ordered Cd0.25Zn0.75O in P3m1 (constrained to the MgZn3O4 lattice) was studied in PBEsol+D3 (remark: doubtful: the gap is so narrow that the bands may be crossed or inverted), where its calculated E_gap equals 0.10 eV. Experiment gives Cd0.25Zn0.75O (alloy, P63mc) a band gap of 2.46 eV (film, near-band-edge luminescence). Ta4CN in P312 was studied in PBEsol, where its unit-cell edge length a equals 5.316 angstrom, its lattice constant c equals 9.824 angstrom, its crystallographic density Dx equals 15.54 g/cm3 and its nearest-neighbor distance averaged over all atoms equals 2.155 angstrom. TaP in P-6m2 (constrained to the MoP lattice) was studied in PBE, where its lowest zone-center optical phonon frequency (negative if imaginary) equals 406.8 cm-1. Ca2SO in P4/mmm was studied in PBEsol, where its elastic stiffness coefficient c13 equals 32.03 GPa, its elastic stiffness coefficient c33 equals 164.4 GPa, its elastic stiffness coefficient c44 equals 44.74 GPa, its Voigt-Reuss-Hill Poisson ratio ν_VRH equals 0.215, its longitudinal sound velocity vl (polycrystalline) equals 7.126 km s⁻¹ and its S-wave velocity of the polycrystalline material equals 4.291 km s⁻¹. CdMgV2O7 in C2 was studied in LDA, where its E_form equals -2.53 eV atom⁻¹. Within PBE+D3(BJ), VSn3S6Se2 in P2/m (+1.6% biaxial strain parallel to (001), zero out-of-plane strain) is found to have a net magnetic moment μ of 0.06 Bohr magnetons per atom. V2Se8I in I422 (uniaxial strain ∥ [110]: +0.75%) was studied in RPBE (remark: doubtful: the gap is so narrow that the bands may be crossed or inverted), where its calculated minimum direct energy gap equals 0.062 eV. Within PBE, ordered In0.75Ga0.25N in Pm (biaxially strained by -1.5% in the (001) plane) is found to have a unit-cell edge length a of 5.573 angstrom, a cell length b of 3.431 angstrom, a lattice constant c of 6.139 angstrom, a crystallographic density Dx of 6.651 g/cm3, a nearest-neighbor distance averaged over all atoms of 2.064 angstrom and a shortest N–neighbor distance in the first coordination shell of 1.955 angstrom. CdZnGe2O4 in Cm was studied in rev-vdW-DF2, where its mean atomic volume equals 12.8 A^3/atom. Within PBE, defect chalcopyrite CdGa2Te4 in I-4 is found to have a crystallographic density Dx of 5.372 g/cm3, a nearest-neighbor distance averaged over all atoms of 2.701 angstrom, a unit-cell edge length a of 6.265 angstrom, a lattice constant c of 12.01 angstrom and an average distance from the Ga site to its 4 nearest neighbors of 2.675 angstrom. As measured, it has a density of 5.63 g/cm³ (thiogallate type, directly measured density) and a = 6.117 Å (thiogallate type). Within CHGNet 0.3.0 (machine-learned potential), cubic CaVO3 in Pm-3m (at 12 GPa) is found to have a mean atomic volume of 10.8 A^3/atom. Within PBE+U, MnBi2O6 in P4_2/mnm is found to have a unit-cell edge length a of 4.986 angstrom and a lattice constant c of 9.918 angstrom.